Formula; Symmetry; Case; Method; Remark; Result; experimental value
orthorhombic NiGe; -; -; PBE; -; electronic density of states near the Fermi level (within about 0.4 eV) 0.338 states/eV per atom; -
Si2CO6; C2; uniaxial [010] strain of -2.4%; LDA; -; "a 7.496 Å; cell length b 4.687 Å; c lattice constant 5.089 Å; density 3.050 g cm⁻³; average distance from each atom to its closest neighbor 1.478 Å; shortest Si–neighbor distance in the first coordination shell 1.602 Å"; -
MoTe2; -; 2D sheet; PBEsol; -; CBM depth below vacuum 3.73 eV; -
Al3As2Sb; P3m1; -; PBE+D3(BJ); -; mh* (harmonic average over directions) 0.235 m₀; -
MgCd4Se2Te3; I-4m2; -; RPBE; -; average volume per atom 34.5 Å³ per atom; -
Ba3HfZr2O9; Cmmm; (001) plane strained biaxially by +1%; PET-OMAD-S (machine-learned potential); -; average volume per atom 14.7 Å³ per atom; -
ordered Ge2.5Si0.5N4; I-4; -; PBE; -; "a 6.854 Å; c lattice constant 6.793 Å; density 5.238 g cm⁻³; average distance from each atom to its closest neighbor 1.827 Å"; -
Y4BiAsO4; C2/m; -; MACE-MPA-0 (machine-learned potential); without LO-TO splitting; top zone-centre optical mode 528 cm-1; -
AgInSSe; Cc; keeping the AgGaSSe lattice; PBEsol0; -; calculated lowest direct bandgap 2.121 eV; -
ScNbO4; P-4m2; -; PBEsol; without LO-TO splitting; top zone-centre optical mode 656 cm-1; -
MgTiCo6C2; P4/mmm; +2% uniaxial strain along [100], other dimensions held; r2SCAN; -; "strain energy 5.386 meV per atom; uniaxial tensile stress (negative in compression) 7.987 GPa"; -
Al; R-3m; -; r2SCAN; -; average volume per atom 23.3 Å³ per atom; Al (Fm-3m): volume = 16.60 Å³/atom (diffraction)
ZrTa7C8; P2/m; -; r2SCAN; -; "shortest Ta–neighbor distance in the first coordination shell 2.215 Å; longest Ta–X distance (X = first-shell neighbor) 2.254 Å"; -
ZrSiC2; P3m1; -; PBEsol; -; softest optical mode frequency at q = 0 (negative if unstable) 19.12 cm-1; -
rhombohedral SbI3; R-3; -; PBE+D3(BJ); -; total (electronic + ionic) dielectric constant 16.2; static permittivity = 9.1 (293 K, at 375 MHz)
TiTaVSi6; P2; -2% biaxial strain in the (001) plane; PBE; -; average volume per atom 13.5 Å³ per atom; -